Computed values

Cs3FeO3 in P21/c | HSE06 | calculated smallest direct band-gap energy Eg,dir 3.55 eV
chromium molybdenum fluoride CrMoF₅ in #14 | r2SCAN+U | calculated smallest direct band-gap energy Eg,dir 2.32 eV
KAgCl4 in C2/c | HSE06 | calculated smallest direct band-gap energy Eg,dir 2.16 eV | calculated band gap with SOC 2.09 eV
lead bismuth telluride PbBi₄Te₇ in #164 | HSE06 | calculated smallest direct band-gap energy Eg,dir 0.87 eV | calculated band gap with SOC 0.06 eV | calculated min. direct gap (incl. SOC) 0.06 eV; vs observed: band gap = 0.2 eV
calcium silver fluoride CaAgF₄ in #88 | r²SCAN | calculated smallest direct band-gap energy Eg,dir 1.37 eV
PaSbSe₄ in #12 | HSE06 | calculated smallest direct band-gap energy Eg,dir 1.86 eV | calculated band gap with SOC 1.43 eV | calculated min. direct gap (incl. SOC) 1.64 eV
ordered Rb₀.₅K₁.₅ZnPb in #6 | r²SCAN | calculated smallest direct band-gap energy Eg,dir 0.70 eV | calculated band gap with SOC 0.47 eV
potassium sodium niobium bromide KNaNbBr₆ in #163 | r2SCAN+rVV10 | calculated smallest direct band-gap energy Eg,dir 0.37 eV
potassium calcium vanadium bromide KCaVBr₆ in #15 | HSE06 | calculated smallest direct band-gap energy Eg,dir 2.81 eV
Y2Ge2O7 in P-1 | HSE06 | calculated smallest direct band-gap energy Eg,dir 5.52 eV | calculated band gap with SOC 5.37 eV
cerium uranium tantalum nitride Ce₂UTaN₆ in #14 | HSE06 | calculated smallest direct band-gap energy Eg,dir 0.93 eV
cesium yttrium plutonium bromide CsYPuBr₆ in #163 | HSE06 | calculated smallest direct band-gap energy Eg,dir 1.70 eV
K2PmBiSe4 in P2/m | HSE06 (remark: 4f levels left out) | calculated smallest direct band-gap energy Eg,dir 2.56 eV
lithium lead osmium chloride Li₂PbOsCl₈ in #2 | HSE06 | calculated smallest direct band-gap energy Eg,dir 1.47 eV
rubidium thallium manganese fluoride Rb₂TlMn₂F₇ in #139 | HSE06 | calculated smallest direct band-gap energy Eg,dir 4.83 eV | calculated band gap with SOC 4.49 eV
Au₂(SeO₃)₂(SeO₄) in #36 | HSE06 | calculated smallest direct band-gap energy Eg,dir 2.81 eV | calculated band gap with SOC 2.78 eV | calculated min. direct gap (incl. SOC) 2.90 eV
Nd₂MoTe₃O₁₂ in #62 | HSE06 (remark: 4f levels left out) | calculated smallest direct band-gap energy Eg,dir 4.18 eV | calculated band gap with SOC 4.17 eV | calculated min. direct gap (incl. SOC) 4.17 eV
K₂PuSbTe₄ in #10 | HSE06 | calculated smallest direct band-gap energy Eg,dir 1.64 eV
CdFeCl4 in I-4 | HSE06 | calculated smallest direct band-gap energy Eg,dir 3.48 eV
LiNpICl₄ in #12 | r2SCAN+rVV10 | calculated smallest direct band-gap energy Eg,dir 1.26 eV | calculated band gap with SOC 1.24 eV
C₂₂H₂₆N₄O₂S₂ in #2 | r2SCAN+rVV10 | calculated smallest direct band-gap energy Eg,dir 2.79 eV
SrTa2O6 in Pnma | HSE06 | calculated smallest direct band-gap energy Eg,dir 4.86 eV | calculated band gap with SOC 4.84 eV | calculated min. direct gap (incl. SOC) 4.84 eV; vs observed: band gap = 4.4 eV (orthorhombic)
LaGeF₇ in #14 | HSE06 | calculated smallest direct band-gap energy Eg,dir 8.88 eV | calculated band gap with SOC 8.82 eV
C₃H₇MgNO₇ in #19 | HSE06 | calculated smallest direct band-gap energy Eg,dir 6.69 eV | calculated band gap with SOC 6.66 eV
GaSiF₅ in #71 | HSE06 | calculated smallest direct band-gap energy Eg,dir 4.94 eV | calculated band gap with SOC 4.91 eV
cubic langbeinite Rb₂Cd₂(SO₄)₃ | HSE06 | calculated smallest direct band-gap energy Eg,dir 6.03 eV | calculated band gap with SOC 5.99 eV
LiAcMn2H8 in R-3 | r²SCAN | calculated smallest direct band-gap energy Eg,dir 1.31 eV | calculated band gap with SOC 1.26 eV
LiMoO₂(AsO₄) in #4 | HSE06 | calculated smallest direct band-gap energy Eg,dir 4.05 eV | calculated band gap with SOC 4.05 eV
beta-NaFeO2-type magnesium silicon nitride | HSE06 | calculated smallest direct band-gap energy Eg,dir 5.98 eV | calculated band gap with SOC 5.53 eV; vs observed: band gap = 5.6 eV (wurtzite-type superstructure, orthorhombic, powder, X-ray absorption and emission spectroscopy); MgSiN2 (Pna21): smallest direct gap = 6.35 eV (film, optical transmittance)
NiNpCl6 in P-31m | r2SCAN+U+rVV10 | calculated smallest direct band-gap energy Eg,dir 1.69 eV
Mg3HgSe4 in P-43m | HSE06 | calculated smallest direct band-gap energy Eg,dir 2.33 eV | calculated band gap with SOC 2.20 eV | calculated min. direct gap (incl. SOC) 2.20 eV
thallium copper titanium telluride TlCuTiTe₃ in #11 | HSE06 | calculated smallest direct band-gap energy Eg,dir 0.55 eV | calculated band gap with SOC 0.32 eV | calculated min. direct gap (incl. SOC) 0.40 eV